NaInO2 (R-3m) by optB88-vdW => cell parameter a 3.268 angstrom, lattice parameter c 16.381 angstrom; vs experiment: a = 3.235 Å (rhombohedral delafossite, hexagonal setting)
Ga4SnS7 (Pc) by PBE => cell parameter a 7.388 angstrom, b-axis length 6.506 angstrom, lattice parameter c 12.680 angstrom, β angle 106.08 degrees; vs experiment: a = 7.269, b = 6.361, c = 12.408 Å (293 K, X-ray diffraction, on the paper's own axes)
NaOsO3 (Pnma) by LDA => cell parameter a 5.316 angstrom, b-axis length 7.446 angstrom, lattice parameter c 5.238 angstrom; vs experiment: a = 5.384, b = 7.58, c = 5.328 Å (synchrotron powder XRD, on the paper's own axes)
corundum-type Mg4Ta2O9 (P-3c1) by HSEsol => cell parameter a 5.125 angstrom, lattice parameter c 13.921 angstrom; vs experiment: a = 5.17, c = 14.143 Å (Nb2Mn4O9 type)
stannite Cu2CdSnSe4 by rev-vdW-DF2 => cell parameter a 5.878 angstrom, lattice parameter c 11.530 angstrom; vs experiment: a = 5.832 Å (tetragonal)
B2 MgAg (Pm-3m) by revPBE => cell parameter a 3.370 angstrom; vs experiment: a = 3.305 Å (CsCl type (B2))
δ-TaN (Fm-3m) by optB86b-vdW => cell parameter a 4.399 angstrom; vs experiment: a = 4.33 Å (cubic)
alpha-Ti (P63/mmc) by SCAN => cell parameter a 2.928 angstrom, lattice parameter c 4.626 angstrom; vs experiment: a = 2.95, c = 4.684 Å (α, hP2, 298 K)
LuMnO3 (P6_3cm) by r2SCAN+U => cell parameter a 6.030 angstrom, lattice parameter c 11.391 angstrom; vs experiment: a = 6.042, c = 11.37 Å (diffraction)
Bi2Hg3S2Cl8 (C2/m) by r²SCAN => cell parameter a 13.093 angstrom, b-axis length 7.490 angstrom, lattice parameter c 9.389 angstrom, β angle 116.99 degrees; vs experiment: a = 12.938, b = 7.383, c = 9.261 Å (on the paper's own axes)
ThSi2-type USi2 by vdW-DF-cx => cell parameter a 3.876 angstrom, lattice parameter c 14.118 angstrom; vs experiment: a = 3.922, c = 14.154 Å (diffraction)
YAu2 (I4/mmm) by LAK => cell parameter a 3.808 angstrom, lattice parameter c 9.248 angstrom; vs experiment: a = 3.691, c = 8.959 Å (MoSi2 type)
FeSi-type RuGe by RPBE => cell parameter a 4.921 angstrom; vs experiment: a = 4.85 Å (cubic)
orthorhombic CsPbBr3 by PBEsol => cell parameter a 8.388 angstrom, b-axis length 11.628 angstrom, lattice parameter c 7.991 angstrom; vs experiment: a = 5.874 Å (perovskite, on the paper's own axes)
Ta5Ge3 (I4/mcm) by BLYP => cell parameter a 6.752 angstrom, lattice parameter c 12.261 angstrom; vs experiment: a = 6.599, c = 12.01 Å (α)
calcite-type MnCO3 by AM05 => cell parameter a 4.756 angstrom, lattice parameter c 15.541 angstrom; vs experiment: a = 4.777, c = 15.664 Å (calcite type (rhodochrosite), 299 K, X-ray diffraction)
ZrIrSn (P-62c) by vdW-DF3-opt2 => cell parameter a 7.352 angstrom, lattice parameter c 7.341 angstrom; vs experiment: a = 7.321, c = 7.322 Å (single crystal, single-crystal X-ray diffraction)
Ba3InS4Cl (I4/mcm) by BLYP => cell parameter a 8.644 angstrom, lattice parameter c 14.812 angstrom; vs experiment: a = 8.361, c = 14.381 Å (296 K, diffraction)
ZrIr (Pm-3m) by MS2 => cell parameter a 3.276 angstrom; vs experiment: a = 3.318 Å (B2)
Zr2Ag (I4/mmm) by B3LYP => cell parameter a 3.301 angstrom, lattice parameter c 12.177 angstrom; vs experiment: a = 3.253 Å (C11b)
double perovskite Ca3WO6 by revTPSS => cell parameter a 5.535 angstrom, b-axis length 5.832 angstrom, lattice parameter c 9.715 angstrom, β angle 124.49 degrees; vs experiment: a = 5.546, b = 5.809 Å (powder X-ray diffraction, on the paper's own axes)
K2CuGa3Se6 (C2/c) by HSEsol => cell parameter a 10.962 angstrom, b-axis length 10.996 angstrom, lattice parameter c 20.661 angstrom, β angle 97.66 degrees
Pt2Si (I4/mmm) by AM05 => cell parameter a 3.926 angstrom, lattice parameter c 5.919 angstrom; vs experiment: a = 3.93, c = 5.92 Å (ZrH2 type)
ferroelectric NaNO2 by LAK => cell parameter a 3.414 angstrom, b-axis length 5.340 angstrom, lattice parameter c 5.458 angstrom; vs experiment: a = 3.665, b = 5.358, c = 5.67 Å (diffraction, on the paper's own axes)
Cs2W3O9(TeO3) (P6_3) by optB86b-vdW => cell parameter a 7.366 angstrom, lattice parameter c 12.336 angstrom; vs experiment: a = 7.328, c = 12.408 Å (296 K, diffraction)
BaLa2In2S7 (Pbam) by rev-vdW-DF2 => cell parameter a 11.587 angstrom, b-axis length 12.385 angstrom, lattice parameter c 4.071 angstrom
SnGeS3 (P2_1/c) by MS2 => cell parameter a 7.523 angstrom, b-axis length 10.441 angstrom, lattice parameter c 6.827 angstrom, β angle 105.38 degrees; vs experiment: b = 10.22, c = 6.873 Å (on the paper's own axes)
zircon ErVO4 by optB88-vdW => cell parameter a 7.095 angstrom, lattice parameter c 6.269 angstrom; vs experiment: a = 7.1, c = 6.279 Å (zircon)
rock-salt CrN by PBE+U => cell parameter a 4.203 angstrom; vs experiment: a = 4.135 Å
CsDyZnTe3 (Cmcm) by LAK => cell parameter a 4.495 angstrom, b-axis length 17.163 angstrom, lattice parameter c 11.867 angstrom; vs experiment: a = 4.384, b = 16.709, c = 11.619 Å (153 K, diffraction, on the paper's own axes)
mullite-type BiMn2O5 by revPBE => cell parameter a 7.704 angstrom, b-axis length 8.651 angstrom, lattice parameter c 5.811 angstrom; vs experiment: a = 7.54, b = 8.534, c = 5.766 Å (diffraction, on the paper's own axes)
Ba2YGaTe5 (Cmc2_1) by revPBE => cell parameter a 4.536 angstrom, b-axis length 20.957 angstrom, lattice parameter c 14.394 angstrom; vs experiment: a = 4.441, b = 20.035, c = 14.053 Å (153 K, diffraction, on the paper's own axes)